With rev-vdW-DF2, we obtain for a (11-20)-oriented surface of PtSeTe (space group P3m1) (9.8 Å film) (remark: doubtful: it includes the strain energy of another functional's geometry) a surface energy of 1.08 J/m2. With RPBE, we obtain for a sheet of TiVO4 a work function of 6.33 eV. With SevenNet-l3i5 (machine-learned potential), we obtain for a neutral Ni-site vacancy in CoNiSi4 (space group R-3m) (24-atom cell, from the pure elements) a formation energy of 1.57 eV. With DFT-LDA, we obtain for a (10-10) thin film of Mg2PtSi (about 7 Å thick (on the ordered crystal's own axes), with In for the outermost Mg) a density of states within about 0.2 eV of the Fermi level of 0.435 states/eV per atom. Calculations on a (110)-oriented surface of cubic boron phosphide (11.3 Å film) with HSE06 hybrid DFT yield a computed smallest direct gap of 1.971 eV. When BP (F-43m) is measured, the smallest direct gap is 4.25 eV (film, photo- and electroreflectance). With vdW-DF-cx, we obtain for a (001)-oriented surface of HfGa2-type TiAl2 (6.1 Å film) a work function of 4.01 eV. Calculations on an Al-for-Zn substitution in K4ZnAsP (space group R3m) (1 in 4) with HSE06 hybrid DFT (remark: doubtful) yield a net spin moment of the cell of 1 μB. With DFT (PBE), we obtain for a (100)-oriented surface of TiNiSi (space group P4/nmm) (5.4 Å film) a density of states within about 0.2 eV of the Fermi level of 1.022 states/eV per atom. With DFT-LDA, we obtain for orthorhombic calcium bromide a computed band gap of 4.36 eV. Calculations on a (100) thin film of Ni2GeSi (about 9 Å thick, with Pd for the outermost Ge) with DFT (PBE) yield a density of states within about 0.2 eV of the Fermi level of 0.504 states/eV per atom. Calculations on a (101)-oriented surface of PdPb2 (space group I4/mcm) (11.3 Å film) with r2SCAN meta-GGA (remark: doubtful: it includes the strain energy of another functional's geometry) yield a surface energy of 0.55 J/m2. With DFT (PBEsol), we obtain for a P-for-C substitution (site 3 of 10) in TiSiC2 (space group Cm) (1 in 20) a computed widest gap near the Fermi level of 0.617 eV and a computed gap between filled and empty levels of 0.000 eV. Calculations on BaSrHgBi2 (space group Ima2) with MACE-MPA-0 (machine-learned potential) yield a transverse speed of sound in a polycrystal of 1.152 km/s and an elastic Debye temperature of 113.3 K. With DFT (PBE), we obtain for a neutral Si-site vacancy in GeSi2N4 (space group I-42d) (28-atom cell) a mean outward shift of the defect site's first shell of neighbours of 0.114 Å and a largest shift of a host atom of 0.165 Å. Calculations on a (010)-oriented surface of Li4AlTaO6 (space group Amm2) (5.2 Å film) with SevenNet-0 (machine-learned potential) yield a surface energy of 0.48 J/m2. With PET-OMat-S (machine-learned potential), we obtain for WMoN2 (space group P63/mmc) (remark: without LO-TO splitting) a highest zone-center phonon frequency of 631 cm-1. Calculations on the (11-20) surface of Pb5S2Se2Te (space group R-3m) (8.6 Å film) with DFT (PBE) yield an ionization energy of 4.65 eV. With r²SCAN+D3(BJ), we obtain for a P-for-S substitution (site 1 of 3) in Pt4S3Se5 (space group P3m1) (1 in 9) a density of states within about 0.4 eV of the Fermi level of 0.142 states/eV per atom. Calculations on a neutral Se-site vacancy (next to 3 Sn) in a sheet of HfSn2S4Se2 (27-atom cell) with DFT (PBE) (remark: doubtful) yield an electron affinity of 5.40 eV. Calculations on a (110)-oriented surface of MoGeSi (space group I4mm) (6.9 Å film) with DFT (PBE) yield a mean distance to the nearest neighbour of 2.579 Å, a distance between the film's outermost nuclei of 4.915 Å and a shortest distance between two atoms of 2.522 Å. With optB88-vdW, we obtain for neutral Te on the Se site (site 1 of 3) in Nb2Se3Te (space group P3m1) (under +1% of biaxial strain in the (0001) plane, 24-atom cell, from the pure elements) (remark: doubtful: it includes the strain energy of another functional's geometry) a formation energy of 0.71 eV. With SCAN, we obtain for a (11-20)-oriented surface of Cd2SSe (space group P3m1) (8.4 Å film) an ionization energy of 6.24 eV. Calculations on a (11-20)-oriented surface of Cd4S3Te (space group R-3m) (3.9 Å film) with AM05 (remark: doubtful: it includes the strain energy of another functional's geometry) yield a surface energy of 0.37 J/m2. Calculations on a Sn-for-Al substitution in In2AlAs3 (space group P3m1) (1 in 4) with r2SCAN meta-GGA yield a computed gap between filled and empty levels of 0.000 eV.